Computed values

Calculations on NaCdPO4 (Pnma, orthorhombic) with r2SCAN+rVV10 yield a formation energy of -2.25 eV/atom.
With HSE, we obtain for Ag3AsO4 (Pmn21, orthorhombic) a volume of 15.6 Å³/atom. In the lab, Ag3AsO4 (P-43n) shows a volume of 14.31 Å³/atom (diffraction).
Calculations on Zr4TiSnO12 (001) (P21, monoclinic) with r²SCAN yield a surface energy of 1.35 J/m2.
Calculations on Ru2HfSi (Fm-3m, cubic) (temperature: 600, bands: hse06, carriers: holes, doping: 19) with strained cells' stresses (r2SCAN) yield a longitudinal modulus, as AMSET was given it of 409 GPa.
Calculations on Rb4NbInP4 (I222) with r²SCAN yield a density of 3.42 g/cm³, an energy above competing phases of -6 meV/atom and a cohesive energy of 3.17 eV/atom.
With Boltzmann equation in r2SCAN+rVV10, we obtain for HfSeS2 (P21/m, monoclinic) (temperature: 300) a mean lattice thermal conductivity at 300 K by the Boltzmann equation in r2SCAN of 10.16 W/(m K), a lattice thermal conductivity in r2SCAN with dispersion forces at 300 K in the worst direction of 1.49 W/(m K), a ratio of the best direction's lattice thermal conductivity to the worst's at 300 K by the Boltzmann equation in r2SCAN of 13.80, a mean width of the phonons, as a share of their frequency, in r2SCAN with dispersion forces at 300 K of 1.0 % and a share of the lattice thermal conductivity that is tunnelling between modes at 300 K by the Boltzmann equation in r2SCAN of 0.80 %.
Calculations on Tl2BaSnTe4 (Pnma, orthorhombic) with G0W0 from r2SCAN (with r2SCAN's spin-orbit coupling added) yield a calculated least direct gap by G0W0 with spin-orbit coupling of 1.55 eV and a calculated excess of the least direct gap over the band gap by G0W0 with spin-orbit coupling of 0.07 eV.
Calculations on YTaNb2O6 (Cmcm, orthorhombic) with HSE yield a calculated least direct gap of 1.98 eV and a calculated band gap with spin-orbit coupling of 1.96 eV.